Computed values

LDA predicts that tetragonal YPt2CdP (P4/nmm) (remark: doubtful: it includes the strain energy of another functional's geometry) has an E_f of -0.6 eV per atom.
PBEsol predicts that L12 Pt3Zn (remark: doubtful) has a Fermi velocity averaged over the Fermi surface of 4.078 10⁵ m/s.
PBE predicts that a sheet of GeBi2Se2Te2 (+2% uniaxial strain in its plane, at right angles to a shortest lattice vector) has a strain energy per atom of 1.944 meV/atom and a uniaxial stress as force per unit width (positive for tension) of 1.492 N/m.
SevenNet-0 (machine-learned potential) gives rhombohedral Lu2Pt8GaSb (R3m) (pressurized to 10 GPa) an atomic volume of 17 Å³ per atom.
PBEsol gives Cd2SSe (P-4m2) a theoretical Eg^dir of 0.687 eV.
In experiments on AlSb (zincblende, F-43m), the formation enthalpy is -50.4 kJ/mol (298.15 K). PBEsol predicts that rock salt AlSb (Fm-3m) has an E_f of 0.0 eV per atom.
PBEsol predicts that rhombohedral NaGdSSe (R3m) (under biaxial strain of -3% in the (0001) plane) has a maximum atom-resolved spin moment of 6.776 μB, a strain energy per atom of 14.93 meV/atom and a ⟨σ∥⟩ (tension positive) of -3.371 GPa.
PBE+D3(BJ) predicts that monoclinic Sb2S3 (C2/m) (under uniaxial strain of -4.5% in the [100] direction) has an effective mass of electrons of 0.23 m_0.
MACE-MPA-0 (machine-learned potential) predicts that monoclinic CrMnB8 (C2/m) has an atomic volume of 7 Å³ per atom.
PBE predicts that a sheet of BiSbSe3 (-1% uniaxial strain along a shortest lattice vector) has a mean nearest-neighbour distance of 2.877 Å, a z_max − z_min of the atomic positions of 7.000 Å, a smallest first-neighbour distance of bismuth of 2.864 Å, a maximum first-shell bond length around bismuth of 3.098 Å and an in-plane strain perpendicular to the loading direction of 0.249 %.
PET-MAD-S 1.6+D3(BJ) (machine-learned potential) gives Al2SeS (P-6m2) an atomic volume of 23 Å³ per atom.
PBEsol gives tetragonal Ag2ZnO4 (I41/amd) (in the Cu2ZnO4 lattice) a softest optical mode frequency at q = 0 (negative if unstable) of 10.25 cm⁻¹.
PET-OMat-S (machine-learned potential) gives tetragonal HfZr2N3 (I4/mmm) a Hill shear modulus of 130.3 GPa, a VRH-averaged elastic modulus E of 331.1 GPa, a C11 of 413.9 GPa, a C12 of 202.0 GPa, a C13 of 117.5 GPa and a C33 of 461.2 GPa.
revPBE predicts that hexagonal WS3 (P6/mmm) has a DOS near EF (about ±0.4 eV) of 0.513 states/eV per atom.
PBE predicts that Sr2RuSnO6 (I4/m) (+1.5% uniaxial strain along [110]) (remark: not the ground state) has a DOS near EF (about ±0.2 eV) of 0.371 states/eV per atom, an electron spin polarization in an energy window around EF of -99.50 %, a maximum atom-resolved spin moment of 1.417 μB, a strain energy per atom of 1.292 meV/atom and a uniaxial tensile stress (negative in compression) of 2.737 GPa.
PBEsol gives hexagonal K6CSe (P-6m2) (pressurized to 12 GPa) a cell length a of 4.889 Å, a c lattice constant of 8.690 Å, a ρ of 3.006 g cm⁻³, a mean nearest-neighbour distance of 2.748 Å and an avg. 1NN shell distance (K site) of 2.910 Å.
PBE predicts that monoclinic TaMnGe4 (C2/m) (under uniaxial strain of +2.4% in the [010] direction) has a DOS near EF (about ±0.2 eV) of 0.393 states/eV per atom, an electron spin polarization in an energy window around EF of 9.74 % and a maximum atom-resolved spin moment of 1.609 μB.
PBE gives tetragonal HfTiGe2O8 (I-4m2) (in the HfSnGe2O8 lattice) a mean nearest-neighbour distance of 1.848 Å and a ⟨dNN⟩ (Ti site, 8-fold coordination) of 2.187 Å.
PBE gives an atomically thin sheet of SnGeSc4Se4Te4 (remark: doubtful: it includes the strain energy of another functional's geometry) an E_f of -1.1 eV per atom.
LDA predicts that monoclinic ZrSnS2Se2 (Cm) (under biaxial strain of -2.4% in the (100) plane) has a theoretical band-gap energy of 0.0 eV.
PET-OMat-S (machine-learned potential) predicts that monoclinic SnSi6C (Cm) has an E_f of 0.2 eV per atom.
PBEsol predicts that rhombohedral Ru4Ge3Si (R3) has an atomic volume of 14 Å³ per atom.
In the lab, TaNO (P21/c) shows a band gap of 2.5 eV. HSEsol gives beta-TaNO (P21/c) a theoretical band-gap energy of 3.0 eV.
PET-MAD-S 1.6 (machine-learned potential) predicts that orthorhombic ZrNb5N6 (Cmmm) (pressurized to 12 GPa) has an atomic volume of 11 Å³ per atom.
PBE predicts that Cr2MnAs (I-4) has a cell length a of 9.323 Å and a c lattice constant of 4.757 Å.
As measured, GaP (F-43m) has a smallest direct gap of 2.78 eV (E0 end point of the alloy series). GW (G0W0@PBE) predicts that GaP has a theoretical Eg^dir of 2.293 eV.
PET-MAD-S 1.6 (machine-learned potential) predicts that ferroelectric LiTaO3 (under biaxial strain of -0.5% in the (0001) plane) has a strain energy per atom of 0.385 meV/atom and a ⟨σ∥⟩ (tension positive) of -1.175 GPa.
GW (G0W0@PBE) gives trigonal SiGe (P3m1) a theoretical Eg^dir of 1.427 eV.
PBEsol predicts that rhombohedral HfZrCSe (R3m) (under biaxial strain of +2.4% in the (0001) plane) has an atomic volume of 16 Å³ per atom.
PBEsol gives WMoO6 (P4cc) (-2% biaxial strain in the (110) plane) a strain perpendicular to the (110) plane of -0.761 %.
MACE-MPA-0 (machine-learned potential) predicts that orthorhombic Si3GeO8 (Cmmm) has an atomic volume of 8 Å³ per atom.
PET-OMat-S (machine-learned potential) gives TaNbRu2 (P4/mmm) (-0.8% biaxial strain in the (001) plane) an atomic volume of 16 Å³ per atom.